Simulation summary

DFT-PBEsol run on SrPbTi2O6 (P4/mmm) (remark: doubtful) finished: hole effective mass mh* harmonically averaged over directions = 1.396 m₀
DFT-PBE run on C15 MgZn₂ (#227) finished: DOS near EF (about ±0.2 eV) = 0.237 states/eV per atom
DFT-PBE run on alpha-quartz SiO2 (P3221), +3% biaxial strain in the (0001) plane finished: static dielectric constant ε0 = 4.5; vs experiment: unstrained SiO2 (α-quartz, P3121): static permittivity 4.6 (single crystal)
PET-OMat-S (machine-learned potential) run on TiMoIr₄ (#216) finished: V/N = 15.8 Å3/atom
AM05+U run on MgZn₅O₆ (#146) finished: hole effective mass mh* harmonically averaged over directions = 0.671 m₀
optB88-vdW run on NaLaPb2O6 (P4/mmm) (remark: doubtful: it includes the strain energy of another functional's geometry) finished: heat of formation = -1.69 eV per atom
PET-OMat-S (machine-learned potential) run on PdCrO₂ (#12) finished: V/N = 11.9 Å3/atom
PBE+D3(BJ) run on MoReS₂Se₂ (#187) finished: DOS near EF (about ±0.2 eV) = 0.462 states/eV per atom, degree of spin polarisation around EF = 11.73 %, largest single-site spin moment (m_max) = 0.370 μ_B
DFT-PBE run on Al₂SiO₅ (#15) finished: calculated VBM–CBM gap = 5.53 eV; vs experiment: Al2SiO5 (Pnma): band gap 9.1 eV (single crystal, XPS valence edge plus core-level electron energy loss onset)
DFT-PBE run on GaAlSb2 (P3m1) finished: V/N = 30.0 Å3/atom
WC run on BaCaZr₂O₆ (#123) (remark: doubtful) finished: hole effective mass mh* harmonically averaged over directions = 1.235 m₀
DFT (LDA) run on ZrMoC₂ (#166), pressure: 9 GPa finished: DOS near EF (about ±0.2 eV) = 0.300 states/eV per atom, average Fermi velocity = 5.358 10⁵ m/s